Calculated properties

MgGeN2 (R3m); HSEsol; calculated direct gap E$_g$,dir 1.403 eV [measured: MgGeN2 (Pna21): band gap = 4.28 eV (film, optical transmittance)]
Hf$_2$SnGeO$_8$ (Immm), (100)-plane biaxial strain: -0.5%; PBE; calculated band gap E$_g$ 2.1 eV